DFT results

Within PBE, α-Li₂O (+2% (111) biaxial strain) is found to have a cell volume per atom of 8.8 Å³/atom. Experimentally, unstrained Li2O (Fm-3m) has a volume of 8.23 Å³/atom (diffraction).
Within PET-OMAD-S (machine-learned potential), trigonal Si₃Sn (space group No. 156) is found to have a cell volume per atom of 23.3 Å³/atom.
Ni4GeSn (space group P-6m2) (at 2.5 GPa) was studied in PET-OMAD-S (machine-learned potential), where its cell volume per atom equals 12.3 Å³/atom.
Within PBE+U, orthorhombic NbO₅V (space group No. 31) is found to have a cell volume per atom of 13.5 Å³/atom.
Within PBEsol, 2H-AgCoO2 (space group P63/mmc) (+2.25% biaxial strain in the (0001) plane) is found to have a cell volume per atom of 11.0 Å³/atom.
monoclinic AlAs₂B₇N₆ (space group No. 6) was studied in PBE+D3(BJ), where its cell volume per atom equals 12.2 Å³/atom.
Within revPBE, rhombohedral Al₂Mo₃Nb₃ (space group No. 155) (+2% (0001) biaxial strain) is found to have a cell volume per atom of 16.9 Å³/atom.
cubic CuRh (space group No. 221) (at p = 12 GPa) was studied in PET-OMAD-S (machine-learned potential), where its cell volume per atom equals 11.9 Å³/atom.
Within PBEsol, rhombohedral C₇Ta₆Zr (space group No. 166) is found to have a cell volume per atom of 11.2 Å³/atom.
Within PET-OMat-S (machine-learned potential), tetragonal CaH₂ (space group No. 136) is found to have a cell volume per atom of 15.8 Å³/atom. Experimentally, CaH2 (Pnma) has a volume of 12.25 Å³/atom (150 K, diffraction).
Within r2SCAN, monoclinic AuIn₄Ni₇ (space group No. 10) is found to have a cell volume per atom of 14.0 Å³/atom.
Within PBE+U, NaLi3Ni4O8 (space group C2/m) is found to have a cell volume per atom of 9.0 Å³/atom.